Computed values

Within r2SCAN, orthorhombic distrontium copper trioxide in Immm (uniaxial strain ε = -0.75% along [010]) is found to have a volume of 14.5 Å3/atom. In experiments on unstrained Sr2CuO3 (Immm), the volume is 14.54 Å³/atom (diffraction).

Within MACE-MPA-0 (machine-learned potential), cubic Rb4VS4 in P-43m (-1% biaxial strain parallel to (110)) is found to have a strain energy Es of 0.331 meV atom⁻¹ and an average in-plane stress (tensile positive) of -0.173 GPa.

Within PBEsol, orthorhombic NiCuGe2 in Pnnm is found to have a volume of 14.3 Å3/atom.

Within PBE, NaCl-type scandium monoantimonide is found to have a density of states within about 0.2 eV of the Fermi energy of 0.184 states/eV per atom, an average electron speed at the Fermi level of 6.529 10⁵ m/s, a Hill shear modulus of 35.52 GPa, an E_VRH of 90.36 GPa, a c11 of 151.1 GPa and a c12 of 23.55 GPa.

Within vdW-DF, monoclinic AgCuAl2 in Cm (uniaxial strain ε = -0.8% along [001]) is found to have a density of states within about 0.2 eV of the Fermi energy of 0.331 states/eV per atom and an average electron speed at the Fermi level of 10.27 10⁵ m/s.

Within AM05, h-scandium(III) nitride (uniaxial strain ε = -2% along [0001]) (remark: doubtful: it includes the strain energy of another functional's geometry) is found to have a strain energy Es of 7.319 meV atom⁻¹.

Within PBEsol, monoclinic Ca2In2O5 in C2/c (remark: without LO-TO splitting) is found to have a highest phonon wavenumber at q = 0 (without LO–TO splitting) of 741 cm^-1.

Within PBEsol, monoclinic Hf3TaTi2N6 in C2/m (-4.5% (001) biaxial strain, out-of-plane dimension fixed) is found to have a density of states within about 0.4 eV of the Fermi energy of 0.354 states/eV per atom, a strain energy Es of 114.0 meV atom⁻¹ and an average in-plane stress (tensile positive) of -42.71 GPa.

orthorhombic H2Mg2SiO5 in Imm2 was studied in MACE-MPA-0 (machine-learned potential), where its frequency of the lowest Γ-point optical mode (negative values denote imaginary frequencies) equals 84.31 cm^-1.

Within PBE, InAu2Sn in F-43m is found to have a heat of formation of 0.06 eV per atom.

Ge3C in C2/m was studied in r2SCAN, where its lattice constant a equals 7.319 Å, its b lattice parameter equals 7.342 Å, its c-axis length equals 6.138 Å, its theoretical density equals 5.676 g/cm3, its mean nearest-neighbor separation equals 1.936 Å and its cell angle beta (conventional cell) equals 125.3 deg.

Ta3MoO6 in R3 (+0.5% uniaxial strain along [0001]) was studied in PBE, where its calculated band gap equals 0.00 eV.

Mn2CoAgSb2 in R3m (-2% uniaxial strain along [11-20]) was studied in PBE, where its volume equals 19.1 Å3/atom.

Within r2SCAN, orthorhombic NaCuH2S2 in Pccm (-1% biaxial strain parallel to (010)) is found to have an effective mass of electrons of 0.43 m₀.

tetragonal indium(II) telluride in I4/mcm (+3% biaxial strain parallel to (001)) was studied in LDA, where its frequency of the lowest Γ-point optical mode (negative values denote imaginary frequencies) equals -41.56 cm^-1.

tetragonal Nb2Cr2CN in P4mm (-1.5% biaxial strain parallel to (001)) was studied in r2SCAN, where its out-of-plane strain ε⊥ for the (001) orientation equals 0.941 %.

Within MACE-MPA-0 (machine-learned potential), rhombohedral MoCo3Ge4 in R3 is found to have a bulk elastic modulus of 154 GPa.

Within PBEsol, an atomically thin sheet of GeSSe (remark: doubtful) is found to have a work function Φ of 5.89 eV.

Within r2SCAN, CsCu2Cl3 in Cmcm (-0.8% biaxial strain in the (001) plane) is found to have a strain energy Es of 0.454 meV atom⁻¹ and an average in-plane stress (tensile positive) of -0.119 GPa.

Within PBE, Ru3Co2Al5 in C2/m is found to have a calculated band gap of 0.00 eV.

hexagonal Al3Sn in P63/mmc was studied in LDA, where its heat of formation equals 0.13 eV per atom.

monoclinic GaGeSiO6 in P2 (+1.5% biaxial strain parallel to (010)) was studied in PBE+D3(BJ), where its volume equals 16.7 Å3/atom.

Within PET-OMat-S (machine-learned potential), NaLiZr4O8 in F-43m (remark: without LO-TO splitting) is found to have a highest phonon wavenumber at q = 0 (without LO–TO splitting) of 545 cm^-1.

Within SevenNet-l3i5 (machine-learned potential), CaCoO2 in P4/mmm (-1.6% uniaxial strain along [100]) is found to have a strain energy Es of 0.628 meV atom⁻¹ and an applied uniaxial stress (σ > 0 for tension) of -1.099 GPa.

Within PET-MAD-S 1.6+D3(BJ) (machine-learned potential), trigonal TiZrS4 in P3m1 (uniaxial strain ε = +0.75% along [11-20]) is found to have a frequency of the lowest Γ-point optical mode (negative values denote imaginary frequencies) of 23.57 cm^-1.

Within PBE, an atomically thin sheet of Bi2As2Se3TeS2 (constrained to the Bi2Sb2Se3TeS2 lattice) is found to have a mean nearest-neighbor separation of 2.677 Å, a z_max − z_min of the atomic positions of 6.932 Å and an As-site bond length averaged over the 6 nearest neighbours of 2.809 Å.

monoclinic LaVAs2Cl2 in Pm was studied in PBE, where its effective mass of electrons equals 0.54 m₀.

Within PBE, tetragonal MgZnO2 in P-4m2 (-0.5% biaxial strain parallel to (001)) is found to have a strain energy Es of 0.209 meV atom⁻¹ and an average in-plane stress (tensile positive) of -0.516 GPa.

trigonal NbMoN2 in P-3m1 (-2.4% biaxial strain parallel to (10-10)) was studied in PBE, where its volume equals 10.2 Å3/atom.

tetragonal NaMnAs in P4/nmm (+2.4% biaxial strain parallel to (110)) was studied in HSE06, where its calculated lowest direct band-gap energy E_dir equals 1.741 eV and its maximum local spin moment equals 4.123 μB. Measurements on unstrained NaMnAs (PbFCl type, P4/nmm) find an ordered moment of 4.01 μB (for Mn, extrapolated to 0 K).

monoclinic W4Cr3 in C2/m was studied in PBEsol, where its volume equals 14.0 Å3/atom.

Within r2SCAN, marcasite-type osmium diphosphide (uniaxial strain ε = -0.8% along [010]) is found to have a volume of 14.7 Å3/atom. In the lab, unstrained OsP2 (Pnnm) shows a volume of 14.64 Å³/atom (diffraction).